According to r2SCAN, Pd_Fe in bcc elemental iron (dopant: Pd, 12.5%) has a length of lattice vector a of 2.907 Å, a mean dopant–neighbour distance over the 8 closest atoms of 2.517 Å and a per-atom volume change ΔV/V_0 of 4.173 %.

According to PBEsol, a neutral V vacancy (next to 8 V) in V2Ru (P-3m1) (36-atom cell, V-rich) has a defect formation energy of 2.49 eV.

According to PBEsol, neutral V_Ga (next to 3 As and 1 P) in Ga3AlPAs3 (P3m1, no. 156) (32-atom simulation cell) (remark: doubtful: the moment doesn't fit the electron count, so bands are partly filled on this k-mesh) has a computed widest gap in the density of states around E_F of 0.545 eV and a computed HOMO-LUMO gap of 0.000 eV.

At the PBEsol level, Ga_Au in YAuAl (Pnma, no. 62) (1/8 substitution) shows a DOS within ~0.4 eV of E_F of 0.548 states/eV per atom.

At the HISS level, Mo substituting for Ti in LaTiAlGe2 (I-4m2) (1 in 5) shows a DOS within ~0.4 eV of E_F of 0.394 states/eV per atom.

At the HSE06 level, the ordered In0.5Ga0.5Bi(110) surface (I-42d, no. 122) (thickness t = 4.6 Å) shows an ionization potential (IP) of 4.70 eV.

At the LDA level, the FePd3(11-20) surface (R-3m, no. 166) (thickness t = 8.2 Å) (remark: doubtful: it includes the strain energy of another functional's geometry) shows a specific surface energy of 2.33 J m⁻².

According to r2SCAN, Cu_Fe (site 4 of 4) in MnFe9Co2 (P4/mmm, no. 123) (1/18 substitution) has a DOS within ~0.4 eV of E_F of 0.694 states/eV per atom, a DOS spin polarization near E_F of -34.73 %, a cell spin magnetic moment of 57.52 μ_B and a maximum spin magnetic moment on a single atom of 2.762 μ_B.

According to MVS, CaCu2Al2 (I4/mmm, no. 139) has a DOS within ~0.4 eV of E_F of 0.436 states/eV per atom.

According to PBEsol, Pd5Cu7 (C2/m, no. 12) has a B_0 of 182 GPa.

According to r2SCAN+D3(BJ), a sheet of HgNO3I (Pnma, no. 62) (number of layers: 2) has a computed E_g of 2.79 eV.

At the r2SCAN level, Hf3Ti4C7 (R-3m) shows a DOS within ~0.4 eV of E_F of 0.143 states/eV per atom.

According to vdW-DF3-opt1, Pb_Bi in LaSc2BiO6 (Pmm2, no. 25) (1/4 substitution) has a substitutional energy of 1.48 eV.

At the r2SCAN+rVV10 level, Fe_Mo (next to 8 Mo) in ordered W0.375Mo0.625 (Im-3m, no. 229) (1/20 substitution) (remark: doubtful) shows a cell spin magnetic moment of 3.26 μ_B.

At the HISS level, the GaAl2N3(100) surface (I-4m2, no. 119) (thickness t = 6.3 Å) shows a computed direct band gap of 4.099 eV. Experiment gives GaAl2N3 (alloy, P63mc) a band gap of 4.87 eV (film, optical transmittance and reflectance).

At the r2SCAN level, the (010) surface of W2GeSi3 (Immm) (7.9 Å film) shows a mean nearest-neighbour distance of 2.539 Å, a distance between the top and bottom atomic planes of the slab of 7.084 Å and a shortest interatomic contact of 2.444 Å.

According to PET-OMat-S (machine-learned potential), Mg substituting for Si in BaSi2 (P4332) (1 in 16) has a substitutional energy of 0.19 eV.

At the MS0 level, the (11-20) surface of ZrFeSb (P63mc) (8.6 Å film) shows a DOS within ~0.2 eV of E_F of 0.467 states/eV per atom, a DOS spin polarization near E_F of -40.35 % and a maximum spin magnetic moment on a single atom of 2.519 μ_B.

At the HSE06 level, the YCr2O6(10-11) surface (P-31m, no. 162) (thickness t = 12.7 Å) shows a net spin moment of 0.33 μ_B/atom.

At the HSE06 level, CsNaMgO2 (C2/c, no. 15) shows a length of lattice vector a of 6.614 Å, a length of lattice vector b of 10.46 Å, a unit-cell parameter c of 5.587 Å, a mass density of 4.179 g cm⁻³, a mean nearest-neighbour distance of 2.277 Å and a β (conventional cell) of 119.2 °.

According to HSE06, neutral V_Nb in NbPt3 (I4/mmm, no. 139) (36-atom simulation cell) has a DOS within ~0.4 eV of E_F of 0.412 states/eV per atom.

According to LDA, Ti2C (Fd-3m) has a DOS within ~0.4 eV of E_F of 0.537 states/eV per atom.

At the r2SCAN+SOC level, the ZrAu2Al(110) surface (Fm-3m, no. 225) (thickness t = 9.3 Å) shows a DOS within ~0.2 eV of E_F of 0.594 states/eV per atom.

At the PBEsol level, a (0001) film of Ir2In3 (about 11 Å thick) shows a DOS within ~0.2 eV of E_F of 0.557 states/eV per atom.